DFT results

We ran DFT (PBEsol) on Co2Pd2SiGe in P-6m2 (remark: not the ground state) and found that its cell volume per atom is 13 Å^3/atom.

When Ge₂Si in C2/m (+1% equibiaxial strain in (001), other strain components zero) is calculated with Tersoff (force field), the E_strain is 2.679 meV/atom and the direction-averaged in-plane stress σip (positive for tension) is 1.934 GPa.

When RuV2NbO8 in C2/m is calculated with vdW-DF-C09, the cell volume per atom is 10 Å^3/atom.

We ran DFT (PBEsol) on intermetallic Al₂Cu in P3̄m1 ((112̄0) biaxial strain, ε = +4.5%) and found that its electronic DOS in a window of about ±0.2 eV centered on the Fermi energy is 0.267 states/eV per atom, its average electron speed at the Fermi level is 10.41 10⁵ m/s, its E_strain is 31.01 meV/atom and its direction-averaged in-plane stress σip (positive for tension) is 7.224 GPa.

When KYAu2Al2 in Cm is calculated with PET-OMat-S (machine-learned potential), the frequency of the lowest Γ-point optical mode (negative values denote imaginary frequencies) is 66.33 cm-1.

We ran r²SCAN+rVV10 on tungsten molybdenum sulfide (W₂MoS₆) in P3m1 and found that its average electron effective mass is 0.65 m0.

When iron cobalt selenide (Fe₅CoSe₆) in P3̄m1 (+1.5% strain applied along the [112̄0] axis) is calculated with DFT (PBE), the net magnetization is 1.1 μ_B/atom.

We ran DFT (PBE) on Fe₂PI in R3̄m and found that its electronic DOS in a window of about ±0.2 eV centered on the Fermi energy is 1.477 states/eV per atom, its average electron speed at the Fermi level is 1.275 10⁵ m/s and its maximum spin magnetic moment on a single atom is 2.053 Bohr magnetons.

When InTe (indium monotelluride) in P6₃/mmc is calculated with DFT (LDA), the calculated E_gap is 0.2 eV. Measurements on InTe (P63/mmc) find a band gap of 1.8 eV (film, 2 layers, scanning tunnelling spectroscopy).

We ran DFT (PBE) on BiSbO₄ (bismuth antimonate) in P4̄m2 and found that its electronic DOS in a window of about ±0.2 eV centered on the Fermi energy is 0.261 states/eV per atom.

We ran DFT (r2SCAN) on strontium manganese niobium oxide (Sr₂MnNbO₆) in I4/mmm and found that its maximum spin magnetic moment on a single atom is 3.670 Bohr magnetons.

When CrS (chromium monosulfide) in P6₃/mmc is calculated with DFT (PBEsol), the cell volume per atom is 13 Å^3/atom. Experimentally, CrS (P63/mmc) has a volume of 14.81 Å³/atom (diffraction).